Simulation summary

SnZrCa2O6 in I4/m, #87 by optB88-vdW (remark: doubtful) -> hole mass (harmonic mean over directions) 1.528 m_e
Nb2ZrHf3N6 in P3m1, #156, (0001)-plane biaxial strain: -1.2% by DFT-PBE -> volume 11 Å³/atom
Zn3Mg2O5 in R3m, #160, uniaxial strain ∥ [0001]: -3% by rigid-ion Morse (force field) -> volume 12 Å³/atom
NbHf2VC4 in Pmmm, #47, -3% biaxial (001) strain at constant perpendicular cell length by DFT-r2SCAN -> density of states within about 0.2 eV of the Fermi level 0.330 states/eV per atom, mean in-plane stress, positive in tension -23.53 GPa
Zn2SeTe in R3m, #160 by AM05 (remark: without LO-TO splitting) -> top optical phonon 218 cm-1
Zn5C2Te in P-62m, -2% biaxial strain in the (0001) plane by PBE+D3 -> energy relative to the unstrained cell 7.327 meV/atom, mean in-plane stress, positive in tension -3.647 GPa
CaC2-type SrC2, uniaxial strain ∥ [110]: -1.5% by DFT-PBEsol -> theoretical smallest direct gap 2.136 eV
V2O5, free-standing 2D crystal, in-plane strain: +0.75%, biaxial by revPBE -> theoretical band gap 1.6 eV
SrGa4 in I4/mmm by r²SCAN+D3(BJ) -> density of states within about 0.2 eV of the Fermi level 0.176 states/eV per atom
AlLaMgO4 in I4mm, #107 by TPSS -> hole mass (harmonic mean over directions) 1.931 m_e
ZnCd2Te3 in P3m1, #156, P3m1 site ordering, fraction of unlike pairs = 17% by HSE06@PBE -> theoretical band gap 1.3 eV
GaIr4Zr2Sr2 in C2/m, #12 by DFT-PBE -> volume 21 Å³/atom
Mn2SSe in R-3m, +3% biaxial strain in the (0001) plane by DFT-PBE -> net moment 0.0 μB/atom
CuAu-ordered Ga2AsSb in P-4m2, #115, uniaxial strain ∥ [001]: +0.5% by DFT-PBE -> mean transverse strain -0.148 %
ScInO3 in P63/mmc, #194, (0001)-plane biaxial strain: -0.75% by DFT-PBEsol -> mean electron mass 0.30 m_e
VTiO4 in P21/c, #14, (001)-plane biaxial strain: -1% by DFT-r2SCAN -> lattice constant a 5.362 Å, lattice constant b 4.489 Å, lattice constant c 5.441 Å, density 4.502 g/cm³, mean distance to the nearest neighbour 1.907 Å, shortest distance from O to its first shell of neighbours 1.882 Å
GaFe3B in Pm-3m, #221, FM by PW91 -> net moment 0.8 μB/atom
Ag3LiI4 in C2/m, #12 by PW91 -> theoretical band gap 1.2 eV
Zn2Li2PAs in R3m, #160, (0001)-plane biaxial strain: +2.4% by HSE06@PBE -> theoretical smallest direct gap 1.447 eV
CrSi in P63/mmc, #194 by DFT-PBE -> volume 17 Å³/atom; vs experiment: CrSi (P213): volume = 12.33 Å³/atom (diffraction)
NaPBr4 in Cmcm, #63, with the lattice vectors of NaBBr4 by PBE+D3(BJ) -> mean distance to the nearest neighbour 2.495 Å, mean distance from the P site to its 4 nearest neighbours 2.414 Å
Sn3C2Ge in Cm by rSCAN -> volume 20 Å³/atom
GeSSe in I212121 by DFT-PBE -> lattice constant a 5.804 Å, lattice constant b 6.063 Å, lattice constant c 9.385 Å, density 3.694 g/cm³, mean distance to the nearest neighbour 2.305 Å; vs experiment: GeSSe (β): density = 3.6 g/cm³ (after shock compression)
SnPbSSe in Pmm2, #25, applied [100]–[010] shear of +3.6% by DFT-PBE -> mean distance to the nearest neighbour 2.901 Å, shortest distance from Sn to its first shell of neighbours 2.894 Å, longest distance from Sn to its first shell of neighbours 3.162 Å
Ba2LaSbO6 in R-3, +1% biaxial strain in the (0001) plane by DFT-PBE -> strain normal to the (0001) plane -0.929 %
Cu3Ti-type SnCu3, +3.6% biaxial (001) strain at constant perpendicular cell length by DFT-PBEsol (remark: doubtful) -> energy relative to the unstrained cell 28.24 meV/atom
Fe4Co3Pt in Cmmm by DFT-PBE -> density of states within about 0.2 eV of the Fermi level 0.990 states/eV per atom, spin polarisation near the Fermi level -69.62 %, largest spin moment on one atom 2.815 μB
Re2S3Se in P3m1 by PBE+D3(BJ) -> volume 17 Å³/atom
AlSb by PET-OMat-S+D3(BJ) (machine-learned potential) -> volume 29 Å³/atom; vs experiment: volume = 28.86 Å³/atom (diffraction)
PbAg2AsI in P3m1, #156, (0001)-plane biaxial strain: -1.5% by PBE+D3 -> volume 28 Å³/atom
PdFe2 in P-6m2, #187 by EAM (force field) (remark: without LO-TO splitting) -> top optical phonon 251 cm-1
RbCs3F4 in Cmmm, #65, uniaxial strain ∥ [100]: +1.5% by AM05 -> theoretical smallest direct gap 5.299 eV